DFT results

- ordered Sc0.5In0.5N (P4/mmm, tetragonal), -2% strain applied along the [110] axis: HSEsol computed band gap Eg 1.69 eV
- ordered SnS0.25Se0.75 (Pmm2, orthorhombic): LDA computed band gap Eg 0.00 eV [experiment: SnS0.25Se0.75 (alloy, Pnma): band gap 0.94 eV (300 K)]
- ordered LiTa0.5Nb0.5O3 (R-3, rhombohedral), -2.4% strain applied along the [0001] axis: LDA computed band gap Eg 2.76 eV
- InAuBr4 (P3m1, trigonal): HSEsol computed band gap Eg 0.00 eV
- lautite (CuAsS) (Pnma, orthorhombic): PBE+D3(BJ) computed band gap Eg 0.00 eV
- SnO2 (P6222): PBE0 computed band gap Eg 4.28 eV [experiment: SnO2 (P42/mnm): band gap 3.5 eV (n-type electrode)]
- cadmium(II) sulfate (CdSO4) (I-4, tetragonal): PBE computed band gap Eg 3.69 eV
- beta-AlGaO3 (C2/m, monoclinic): HSE06@PBE computed band gap Eg 4.77 eV [experiment: AlGaO3 (alloy, R-3c): band gap 6.45 eV (film, XPS energy-loss onset)]
- Sc2YN3 (C2/m): PW91 (remark: doubtful: so small a gap may close between the k-points) computed band gap Eg 0.05 eV
- β-germanium(IV) nitride: LDA computed band gap Eg 1.86 eV
- ordered In0.25Ga0.75Te0.25Se0.75 (P3m1, trigonal), +1.5% biaxial (0001) strain at constant perpendicular cell length: PBE+D3(BJ) computed band gap Eg 0.19 eV
- rocksalt lead(II) selenide (Fm-3m, cubic): HSE06 computed band gap Eg 0.57 eV [experiment: band gap 0.27 eV (halite)]
- Ta3Si (P42/n, tetragonal): r²SCAN computed band gap Eg 0.00 eV [experiment: Ta3Si (A15, Pm-3n): band gap 0 eV (a metal, no gap)]
- Ga2B2N3As (P-6m2, hexagonal), using the Al2B2N3As cell parameters: LDA computed band gap Eg 0.59 eV
- Sb6AlP4As3 (R3m, rhombohedral): PBEsol computed band gap Eg 0.00 eV
- NaOH (P21/m): PBE0@PBE computed band gap Eg 5.95 eV
- carbon (C) (Fmmm, orthorhombic), -1% strain applied along the [100] axis: HSE06 computed band gap Eg 0.00 eV [experiment: unstrained C (phase not stated): band gap 5.5 eV (indirect)]
- AgTlI2 (P4/mmm): HSE06@PBE computed band gap Eg 1.40 eV
- ordered Ge0.25Si0.75O2 (Immm, orthorhombic), +3% equibiaxial strain in (010): HSE06@PBE computed band gap Eg 4.91 eV
- GeSi2N4 (Pm, monoclinic), -3% biaxial (100) strain at constant perpendicular cell length: GFN1-xTB (tight binding) computed band gap Eg 4.38 eV
- In2AgRhBa (I4mm, tetragonal): LAK computed band gap Eg 0.00 eV
- ordered Ge0.5Si2.5C (Pmm2, orthorhombic): GFN1-xTB (tight binding) computed band gap Eg 0.32 eV
- ordered Mg0.5Cd0.5S0.5Se0.5 (Pmm2, orthorhombic), +1% strain applied along the [010] axis: LAK computed band gap Eg 2.55 eV
- GeInSbSe4, free-standing 2D crystal: rev-vdW-DF2 computed band gap Eg 0.21 eV